Computed values

1. CuSn (No. 63): LDA calculated band gap 0.00 eV
2. InCu2PdCo (No. 156): PET-OMat-S (machine-learned potential) (remark: not the ground state) energy of formation 0.11 eV/atom
3. Sn3Zn4GeN8 (No. 1): HSE06 density 6.446 g/cm³, mean distance to the nearest neighbour 1.987 Å, lattice constant a 5.390 Å, lattice constant b 5.749 Å, lattice constant c 6.670 Å, mean distance from Ge to its 4 nearest neighbours 1.876 Å
4. LiAlC (F-43m): WC mean electron mass 0.27 m_e
5. Zn3Hg4Se2Te5 (No. 160), (11-20) biaxial strain, ε∥ = +2.4%, ε⊥ = 0: r²SCAN (remark: without LO-TO splitting) top optical phonon 199 cm-1
6. Y2PtAu (Amm2), on the lattice of Y2PtCu: r²SCAN density of states within about 0.2 eV of the Fermi level 0.569 states/eV per atom, mean Fermi velocity 4.801 10⁵ m/s, Drude plasma energy (mean over directions) 4.376 eV, resistivity times mean free path, ρλ (mean over directions) 15.41 10⁻¹⁶ Ω m²
7. FeC2N2S2 (No. 2): HSE06 (remark: doubtful: it includes the strain energy of another functional's geometry) energy of formation 0.15 eV/atom
8. SrBa (No. 59): HSE12s density of states within about 0.2 eV of the Fermi level 1.182 states/eV per atom, mean Fermi velocity 2.124 10⁵ m/s
9. Be2SeTe (No. 122): PBEsol volume 19.3 Å³/atom
10. AlPdHfLi (No. 216): PBEsol calculated band gap 0.81 eV
11. Au3Rb2CsSb2 (No. 166): PBEsol bulk modulus 20 GPa
12. Zn8SeTe7 (No. 156), (10-10) biaxial strain, ε∥ = -3%, ε⊥ = 0: GLLB-SC calculated band gap 1.30 eV
13. ScAg2BSe4 (No. 82): HSE06 calculated band gap 2.36 eV
14. NiCN2 (nickel carbodiimide) (No. 187): AM05 volume 9.0 Å³/atom; vs observed: NiCN2 (P63/mmc): volume = 9.98 Å³/atom (293 K, diffraction)
15. alpha-quartz silica (No. 154): r²SCAN lattice constant a 4.925 Å, lattice constant c 5.423 Å, density 2.627 g/cm³, mean distance to the nearest neighbour 1.612 Å, shortest distance from O to its first shell of neighbours 1.612 Å, longest distance from O to its first shell of neighbours 1.617 Å; vs observed: a = 4.913, c = 5.405 Å (alpha quartz, 298 K, X-ray powder diffraction), density = 2.655 g/cm³ (low quartz, 295 K, crystallographic)
16. Mg3Au2In (P4/mmm): LDA density of states within about 0.2 eV of the Fermi level 0.263 states/eV per atom
17. Zn2HgBeS4 (No. 121): PET-OMat-S (machine-learned potential) volume 19.9 Å³/atom
18. ZrHfS3Te (No. 8): HSE06+D3(BJ) calculated band gap 0.28 eV
19. BaInGeH (P3m1): HISS calculated smallest direct gap 1.133 eV, hole mass (harmonic mean over directions) 0.124 m_e, shear modulus (Hill average) 35.03 GPa, Young's modulus (Hill average) 83.38 GPa, elastic constant C11 118.1 GPa, elastic constant C12 29.99 GPa
20. NaBO2 (sodium metaborate) (No. 122): PBEsol bulk modulus 153 GPa
21. PdCa2H4 (No. 139): PET-MAD-S 1.6 (machine-learned potential) lowest optical phonon at the zone centre (negative if imaginary) 119.2 cm⁻¹
22. MgRb4P2 (No. 166): PBEsol elastic constant C13 7.18 GPa, elastic constant C33 34.42 GPa, elastic constant C44 4.64 GPa, Poisson's ratio (Hill average) 0.303, longitudinal speed of sound in a polycrystal 3.057 km/s, transverse speed of sound in a polycrystal 1.626 km/s
23. Ti2TaSi6 (C222): LDA (remark: doubtful: it includes the strain energy of another functional's geometry) energy of formation -0.65 eV/atom
24. InSbS3 (No. 36): r²SCAN+D3(BJ) volume 23.7 Å³/atom